Computed values

Crystal	Space group	System	experiment	Method	Remark	Result
PtCuAl	F-43m	-	-	WC	-	density of states within about 0.2 eV of the Fermi level 0.396 states/eV per atom; mean Fermi velocity 9.175 10⁵ m/s
wolframite nickel tungstate	-	uniaxial strain ε = -3.6% along [001]	NiWO4 (P2/c): ordered moment = 2.25 μB (for Ni, by neutron diffraction, on a single crystal)	DFT-r2SCAN	-	largest spin moment on one atom 1.663 μB; energy relative to the unstrained cell 11.33 meV/atom; uniaxial stress, positive in tension -9.125 GPa
F1 P1 W1	P-6m2	-	-	rev-vdW-DF2	-	volume 15.0 Å³/atom
Zr2SSe3	P-3m1	-	-	r²SCAN+D3(BJ)	-	formation energy -1.47 eV/atom
PbCaHf2O6	P4/mmm	-	-	DFT-PBEsol	doubtful	hole mass (harmonic mean over directions) 0.519 m_e
O4 Ti1 V1	I-4m2	under biaxial strain of +2.25% in the (110) plane	-	DFT-PBEsol	-	density of states within about 0.2 eV of the Fermi level 0.537 states/eV per atom; spin polarisation near the Fermi level 91.80 %; largest spin moment on one atom 0.939 μB; energy relative to the unstrained cell 6.585 meV/atom; mean in-plane stress, positive in tension 4.415 GPa
β-antimony trioxide	-	under biaxial strain of -0.5% in the (010) plane	Sb2O3 (Pccn): a = 4.911, b = 12.464, c = 5.412 Å (diffraction, on the paper's own axes); unstrained Sb2O3 (valentinite, Pccn): density = 5.67 g/cm³ (listed as specific gravity)	DFT-PBEsol	-	lattice constant a 4.905 Å; lattice constant b 12.35 Å; lattice constant c 5.381 Å; density 5.940 g/cm³; mean distance to the nearest neighbour 2.021 Å; shortest distance from Sb to its first shell of neighbours 2.009 Å
Mo1 Ru1 Ta1 W1	F-43m	under biaxial strain of +2% in the (001) plane	-	DFT-PBEsol	-	density 14.76 g/cm³; mean distance to the nearest neighbour 2.739 Å; shortest distance from Ta to its first shell of neighbours 2.739 Å; longest distance from Ta to its first shell of neighbours 2.739 Å; strain normal to the (001) plane -1.601 %